Compound; Symmetry; Case; Theory; Remark; Result; observed
K2SbNbO6; Pmm2; -; DFT-PBEsol; without LO-TO splitting; highest optical phonon frequency at Γ 787 1/cm; -
AlCu; Pm-3m; -; DFT (LDA); without LO-TO splitting; highest optical phonon frequency at Γ 263 1/cm; -
GeSi11; Cm; (001) in-plane biaxial strain of -2.4%, no out-of-plane cell relaxation; GFN1-xTB (tight binding); -; computed band gap E_g 0.21 eV; -
antiperovskite InY3C; -; (110) in-plane biaxial strain of +2.4%, no out-of-plane cell relaxation; PET-OMat-S (machine-learned potential); -; "strain-induced change in total energy 15.72 meV/atom; direction-averaged in-plane stress σ_ip (positive for tension) 4.198 GPa"; -
MoZr2N3; P-3m1; -; PET-OMAD-S (machine-learned potential); -; bulk modulus B 266 GPa; -
CuTa; P4/mmm; -; DFT-PBE; -; mean atomic volume 15.1 Å3/atom; -
SnWO5; I4mm; -; PET-OMAD-S (machine-learned potential); -; mean atomic volume 18.6 Å3/atom; -
Ga2InAs3; P3m1; (10-10) in-plane biaxial strain of +1.6%, no out-of-plane cell relaxation; PET-MAD-S 1.6+D3(BJ) (machine-learned potential); without LO-TO splitting; highest optical phonon frequency at Γ 247 1/cm; -
Hg2Ca3; P4/mbm; biaxial ε_∥ = +1.5%, (110) plane; CHGNet 0.3.0 (machine-learned potential); -; "strain-induced change in total energy 1.554 meV/atom; direction-averaged in-plane stress σ_ip (positive for tension) 0.519 GPa"; -
AlBNP; Cm; +0.5% uniaxial strain along [001]; DFT (r2SCAN); -; computed band gap E_g 0.00 eV; -
In3P2Sb; P3m1; -; PET-OMat-S (machine-learned potential); -; bulk modulus B 47 GPa; -
hcp Re; P63/mmc; at 15 GPa; DFT-PBE; -; mean atomic volume 14.5 Å3/atom; Re (P63/mmc) at ambient pressure: volume 14.71 Å³/atom (diffraction)
ordered AlAs0.5P0.5; P21/m; -; PET-MAD-S 1.6 (machine-learned potential); -; bulk modulus B 73 GPa; -
L10 PtNi; P4/mmm; -; PET-OMat-S (machine-learned potential); -; mean atomic volume 13.3 Å3/atom; -
TiO2; P3221; -1.6% biaxial strain in the (0001) plane; Buckingham (force field); -; min. optical phonon freq. at Γ (imag. as negative) 50.37 1/cm; -
NiCo3Fe4; I4/mmm; -; PET-OMat-S (machine-learned potential); -; "Voigt–Reuss–Hill shear modulus 43.95 GPa; Young's modulus (Voigt–Reuss–Hill average) 121.3 GPa; C11 280.8 GPa; C12 56.10 GPa; C13 165.1 GPa; C33 175.4 GPa"; -